In experiments on SnO2 (Pbcn), the band gap is 3.74 eV (film, optical transmission). We ran HSE06 on Au replacing Sn (Au$_{\mathrm{Sn}}$) in α-PbO2-type SnO$_{2}$ (space group Pbcn, No. 60) (25% Au-doped) and found that its calculated widest gap near the Fermi level is 1.225 eV, its calculated gap between filled and empty levels is 1.225 eV, its net spin moment of the cell is 1 μB and its largest spin moment on one atom is 0.409 μB. When SrIrSi (space group P2$_{1}$3, No. 198) is calculated with HSE06 (remark: doubtful: it includes the strain energy of another functional's geometry), the formation energy is -0.74 eV per atom. When a neutral I vacancy defect (Vac$_{\mathrm{I}}$) (site 1 of 3) in Y$_{2}$H$_{2}$BrI$_{3}$ (space group P3m1, No. 156) (supercell size: 32 atoms) is calculated with rev-vdW-DF2, the net spin moment of the cell is 1 μB and the largest spin moment on one atom is 0.146 μB. We ran PBEsol+D3(BJ) on the Sr$_{2}$MgS$_{3}$ (10$\bar{1}$0) surface (space group P$\bar{3}$m1, No. 164) (film thickness 14.0 Å) and found that its calculated band gap is 1.56 eV. When Sr2FeNiO6 (space group Fm-3m) is calculated with OFR2, the density of states within about 0.4 eV of the Fermi level is 0.537 states/eV per atom and the largest spin moment on one atom is 2.604 μB. When C replacing N (C$_{\mathrm{N}}$) (site 2 of 2) in Sc$_{4}$ZnN$_{3}$ (space group P6$_{3}$/mmc, No. 194) (16.7% C-doped) is calculated with BEEF-vdW, the density of states within about 0.4 eV of the Fermi level is 0.426 states/eV per atom. We ran HSE06 on the Co$_{2}$Pt (100) surface (space group C2/m, No. 12) (film thickness 15.4 Å) and found that its magnetic moment is 1.55 μB per atom. When ordered NbCoSi$_{0.75}$Ge$_{0.25}$ (space group P$\bar{4}$3m, No. 215) is calculated with OFR2, the hole mass (harmonic mean over directions) is 0.566 m_e and the energy of mixing from NbCoGe and NbCoSi in the F-43m structure is 0.281 meV/atom.